Simulation summary

monoclinic HfO2 (P21/c)
functional: HSE06
net magnetization: 0.00 μB/atom

ST12 germanium
functional: r2SCAN
shear modulus of elasticity: 55 GPa
Young's modulus E: 127 GPa
experiment: Ge (Fd-3m): shear modulus = 54.8 GPa, Young's modulus = 130.3 GPa (298 K, quasi-isotropic)

tetragonal ZrPt5As (P4/mmm)
functional: r2SCAN
volumetric mass density: 16.28 g/cc
cohesive energy (E_coh): 6.02 eV atom⁻¹
DOS at EF: 0.36 per eV per atom

CsCl-type LaIn (Pm-3m)
functional: r2SCAN
shear modulus of elasticity: 22 GPa
Young's modulus E: 58 GPa

rhombohedral Ti3ON (R3c), (10-14) surface
functional: LDA
surface energy: 2.51 J/m2

orthorhombic YIrZn2 (Cmcm), (010) surface
functional: r2SCAN
surface energy: 1.03 J/m2

tetragonal MgRu2O6 (P4_2/mnm)
functional: r2SCAN
calculated band gap: 0.23 eV

chalcopyrite cadmium germanium arsenide, H_i center
functional: the study of a defect (r2SCAN, against HSE06's band edges)
defect formation energy at mid-gap under the most favorable growth conditions: 1.30 eV

hexagonal Mo2Ge2C (P6_3/mmc)
functional: r2SCAN
volumetric mass density: 7.89 g/cc
E_hull (compound itself excluded from the hull): 143 meV atom⁻¹
cohesive energy (E_coh): 5.33 eV atom⁻¹
DOS at EF: 0.43 per eV per atom

MgFe6Ge6 (P6/mmm)
functional: r2SCAN
mean E_vac for a set of vacancies: 0.83 eV

hexagonal HoCo4Ni (P-6m2), neutral V_Co center, at the Co-rich extreme
functional: r2SCAN
defect formation energy: 0.89 eV

LiIn2S3Br (Ima2)
functional: r2SCAN+rVV10
net magnetization: 0.00 μB/atom

tetragonal Ga2Te5 (digallium pentatelluride) (I4/m)
functional: HSEsol
calculated band gap: 1.45 eV
experiment: Ga2Te5 (I4/m): smallest direct gap = 1.36 eV (film, optical absorption corrected for scattering)

monoclinic SrY2F8 (C2/m)
functional: HSE06
calculated band gap: 9.41 eV

Cr2GaC MAX phase (P63/mmc), no spin
functional: r2SCAN
mean atomic volume: 10.9 Å^3/atom

orthorhombic SrCdGeS4 (Ama2)
functional: r2SCAN+rVV10
mean atomic volume: 24.3 Å^3/atom

Ca2V2O7 (C2/m)
functional: r2SCAN
E_f: -3.02 eV atom⁻¹
experiment: Ca2V2O7 (P-1): formation enthalpy = -3083 kJ/mol (298 K, Kubaschewski's thermochemical tables)

tetragonal LiPd6Te (I4/mmm)
functional: r2SCAN
mean atomic volume: 15.3 Å^3/atom

Zr3Ge (P42/n), interstitial B
functional: r2SCAN
Eb of one added B atom: 0.28 eV
ΔV on adding one B atom: 7.2 Å^3
net cell magnetic moment change ΔM for one added B atom: 0.24 μ_B

orthorhombic Mn4FeGe (Cmmm), (010) surface
functional: r2SCAN
remark: on the Mn side of (010), next to Mn
DFT-r2SCAN reaction barrier for NH3 dissociation from the adsorbed molecular precursor: 0.99 eV
energy barrier for dissociating gaseous NH3 on the surface (r²SCAN): 0.31 eV
final-state energy for NH3 dissociation onto adjacent sites (r2SCAN): -1.19 eV
NH3 dissociation TS energy (r2SCAN): 0.313 eV

trigonal Zr54Cu (P-3m1), non-spin-polarized
functional: r2SCAN
E_f: 0.04 eV atom⁻¹

Mn2TeO6 (P42/mnm)
functional: r2SCAN+rVV10
volumetric mass density: 5.75 g/cc
E_hull (compound itself excluded from the hull): 41 meV atom⁻¹
cohesive energy (E_coh): 4.67 eV atom⁻¹
experiment: density = 5.69 g/cm³ (trirutile, powder, 293 K, pycnometry)

LaZnPb (P63/mmc), (10-14) surface
functional: r2SCAN
surface energy: 0.86 J/m2

tetragonal Y2NiAl4Si2 (I4/mmm)
functional: r2SCAN
calculated band gap: 0.00 eV

orthorhombic ScAsS (Pnma), (100) surface
functional: r2SCAN+rVV10
surface energy: 0.77 J/m2

CaPb7Ti12O32 (Cm)
functional: HSE06+D3
calculated band gap with SOC: 2.80 eV
volumetric mass density: 6.26 g/cc
E_hull (compound itself excluded from the hull): 43 meV atom⁻¹

pyrite-type palladium diantimonide, (100) surface
functional: r2SCAN
electron work function: 4.57 eV

GeNbTe6 (Pm)
functional: r2SCAN+rVV10
energy cost of exfoliation per unit area (ΔE_exf): 31.7 meV/Å^2
exfoliation energy excluding the vdW contribution: 12.96 meV/Å^2

Pb3ZrTi2O9 (Pmm2), (001) surface
functional: r2SCAN
surface energy: 0.66 J/m2

cubic NbV (Pm-3m), (100) surface
functional: r2SCAN
surface energy: 2.29 J/m2

monoclinic AlVW2O8 (P2/c), neutral Vac_Al center, at the Al-rich extreme
functional: r2SCAN+U
defect formation energy: 5.13 eV

monoclinic Rb2Ti2O5 (rubidium dititanate) (C2/m)
functional: HSE06
mean atomic volume: 16.7 Å^3/atom